Computed values

We ran SCAN+rVV10 on xenon (P6_3/mmc, #194) and found that its average volume per atom is 57.7 A^3/atom. When Ag5SbS4 (C2/m, #12) (uniaxial strain ∥ [100]: +2%) is calculated with DFT-r2SCAN, the average volume per atom is 20.2 A^3/atom. When unstrained Ag5SbS4 (Cmc21) is measured, the volume is 20.80 Å³/atom (diffraction). When MoW (P4/nmm, #129) is calculated with DFT-r2SCAN, the average volume per atom is 15.8 A^3/atom. We ran MS0 on MgYRh2Ge2 (P-3m1, #164) and found that its average volume per atom is 17.3 A^3/atom.